Computed values

GeTe (space group P3m1)
functional: vdW-DF-C09
volume per atom: 30 Å³ per atom
experiment: GeTe (Fm-3m): volume 26.81 Å³/atom (diffraction)

Cu4Sn3Bi (space group Pmm2)
functional: HSE06
volume per atom: 20 Å³ per atom

Nb2Co2GaSb (space group I-42d)
functional: SevenNet-l3i5+D3(BJ) (machine-learned potential)
volume per atom: 17 Å³ per atom

MgZn5B2N6 (space group I4/mmm)
functional: r2SCAN
volume per atom: 10 Å³ per atom

Ba1 N1 O1 Y1 (space group Pca21)
functional: r²SCAN+rVV10
volume per atom: 21 Å³ per atom

Fe5 Ga1 Ir3 Ni3 (space group C2)
functional: PET-OMat-S (machine-learned potential)
volume per atom: 12 Å³ per atom

Nb1 Sn2 (space group I4/mcm)
functional: r2SCAN
volume per atom: 22 Å³ per atom
experiment: Nb1 Sn2 (Fddd): volume 22.12 Å³/atom (diffraction)

ordered K0.5Rb0.5CaAs (space group P4mm)
functional: r2SCAN
volume per atom: 34 Å³ per atom

F4 Li1 V1 (space group Cmmm)
functional: WC
volume per atom: 11 Å³ per atom

In1 Pb3 Ru2 (space group Fmmm)
functional: PBEsol
volume per atom: 23 Å³ per atom

bismuth niobate (BiNbO4) (space group C2/c)
functional: PBEsol
volume per atom: 13 Å³ per atom
experiment: BiNbO4 (P-1): volume 13.55 Å³/atom (diffraction)

Co1 Fe7 (space group P4/mmm)
functional: rSCAN
volume per atom: 11 Å³ per atom

ordered GeSe0.25Te0.25S0.5 (space group Pm)
functional: rVV10
volume per atom: 25 Å³ per atom

ordered SrHf0.5Ti0.5O3 (space group I4/m)
functional: r2SCAN
volume per atom: 13 Å³ per atom

Al3 Pt1 Ta2 (space group P63/mmc)
functional: r2SCAN
volume per atom: 15 Å³ per atom

Cl2 Cs2 I2 Pb1 (space group I4/mmm)
functional: PBEsol
volume per atom: 43 Å³ per atom